Simulation summary

Within SevenNet-l3i5 (machine-learned potential), Bi$_{4}$AsO$_{4}$I (space group C2/m) (uniaxial strain ε = +1.5% along [100]) is found to have an elastic strain energy of 0.866 meV/atom and a uniaxial tensile stress (negative in compression) of 0.864 GPa.
Within vdW-DF-cx, MgGe3Zn2O6 (space group P3m1) (on the lattice of MgSn3Zn2O6) (remark: doubtful) is found to have an electron effective mass m* of 0.56 m_e.
Within GGA-PBEsol, BaCaSn2O6 (space group Amm2) (remark: doubtful) is found to have a directional harmonic mean hole mass ⟨1/m$_{h}$*⟩⁻¹ of 1.132 m_e.
LaYAl$_{2}$O$_{6}$ (space group I$\bar{4}$2m) (uniaxial strain ε = -0.5% along [001]) was studied in GGA-PBEsol, where its elastic strain energy equals 0.274 meV/atom and its uniaxial tensile stress (negative in compression) equals -1.538 GPa.
Within GGA-PBE, MnVN$_{2}$ (space group R$\bar{3}$m) (uniaxial strain ε = -3% along [11$\bar{2}$0]) is found to have a magnetic moment of 0.81 Bohr magnetons per atom.
CoNi$_{4}$Al$_{5}$ (space group P4/mmm) (uniaxial strain ε = -0.5% along [100]) was studied in GGA-PBE, where its density of states N(E) averaged over approximately E$_{F}$ ± 0.2 eV equals 0.476 states/eV per atom.
Within HSE, YbMg$_{2}$Bi$_{2}$ (space group P$\bar{3}$m1) (under biaxial strain of -1.2% in the (0001) plane) (remark: 4f levels left out) is found to have a computed bandgap of 1.06 eV. Measurements on unstrained YbMg2Bi2 (P-3m1) find a band gap of 0.3 eV (powder, thermal gap from Arrhenius fit of intrinsic resistivity).
Ga$_{6}$TeS$_{2}$Se$_{3}$ (space group P321) (under biaxial strain of -2.4% in the (0001) plane) was studied in HSE06@PBE, where its computed lowest direct band-gap energy E$_{dir}$ equals 2.263 eV.